{"formula": "NaN3", "sg": "R-3m", "case": "at 10 GPa", "xc": "PBEsol+D3(BJ)", "hole effective mass m_h* harmonically averaged over directions [m₀]": 1.725}
{"formula": "Al3Sc", "sg": "Pm-3m", "case": "on the lattice of RhAl3", "xc": "PET-OMat-S (machine-learned potential)", "bulk elastic modulus [GPa]": 164, "measured": "unstrained Al3Sc (L1_2, Pm-3m): bulk modulus 99 GPa (298 K)"}
{"formula": "KLi2Sb", "sg": "Fm-3m", "xc": "GGA-PBEsol", "calculated lowest direct bandgap [eV]": 1.711}
{"formula": "Au2Lu", "sg": "I4/mmm", "xc": "GGA-PBEsol", "near-Fermi-level density of states (DOS, window half-width ≈ 0.2 eV) [states/eV per atom]": 0.319, "mean Fermi speed [10⁵ m/s]": 7.082, "G_VRH [GPa]": 49.68, "E_Hill [GPa]": 131.8, "C11 [GPa]": 155.4, "C12 [GPa]": 113.8}
{"formula": "zinc-blende InP", "sg": "F-43m", "case": "+3% uniaxial strain along [001]", "xc": "GGA-PBEsol", "bulk elastic modulus [GPa]": 64, "measured": "unstrained InP (F-43m): bulk modulus 71.1 GPa"}
{"formula": "zinc-blende BeS", "sg": "F-43m", "case": "-1.5% uniaxial strain along [111]", "xc": "r2SCAN0", "calculated band gap E_g [eV]": 4.89, "measured": "unstrained BeS (F-43m): band gap 5.5 eV"}
{"formula": "rosiaite (O6PbSb2)", "xc": "GGA-PBEsol", "unit cell dimension a [Å]": 5.334, "unit-cell parameter c [Å]": 5.366, "crystal density [g/cm3]": 6.866, "average nearest-neighbor distance [Å]": 2.070, "measured": "a = 5.298, c = 5.375 Å (hexagonal, X-ray diffraction)"}
{"formula": "tetragonal CsO2", "case": "+3% biaxial strain in the (110) plane, other dimensions held", "xc": "r²SCAN", "average nearest-neighbor distance [Å]": 1.909, "shortest O–neighbor distance in the first coordination shell [Å]": 1.331, "longest O–X distance (X = first-shell neighbor) [Å]": 1.331}
{"formula": "ordered In0.5Al0.5Sb", "sg": "P-4m2", "xc": "HSE", "calculated lowest direct bandgap [eV]": 1.306}
{"formula": "ordered AlSb0.25As0.75", "sg": "P-43m", "xc": "DFT-LDA", "Vickers hardness predicted by an empirical model [GPa]": 5.716, "polycrystalline longitudinal sound velocity [km s⁻¹]": 5.509, "polycrystalline shear wave velocity [km s⁻¹]": 3.092, "elastic Debye temperature θ_D [K]": 356.0}
{"formula": "GaTi2", "sg": "P63/mmc", "case": "-4.5% biaxial strain in the (0001) plane, other dimensions held", "xc": "GGA-PBEsol", "calculated band gap E_g [eV]": 0.00}
{"formula": "B3 OZn", "case": "-2.4% uniaxial strain along [110]", "xc": "GGA-PBEsol", "hole effective mass m_h* harmonically averaged over directions [m₀]": 0.338, "G_VRH [GPa]": 37.81, "E_Hill [GPa]": 104.7, "E(ε) − E(0) [meV per atom]": 2.710, "axial stress under uniaxial loading (tensile positive) [GPa]": -2.655, "measured": "unstrained OZn (P63mc): hole mass 0.59 m_e (overall value); unstrained OZn (hexagonal, P63mc): Young's modulus 122 GPa (polycrystal, 293 K); unstrained OZn (zincite, P63mc): shear modulus 46.8 GPa (298 K, isotropic average)"}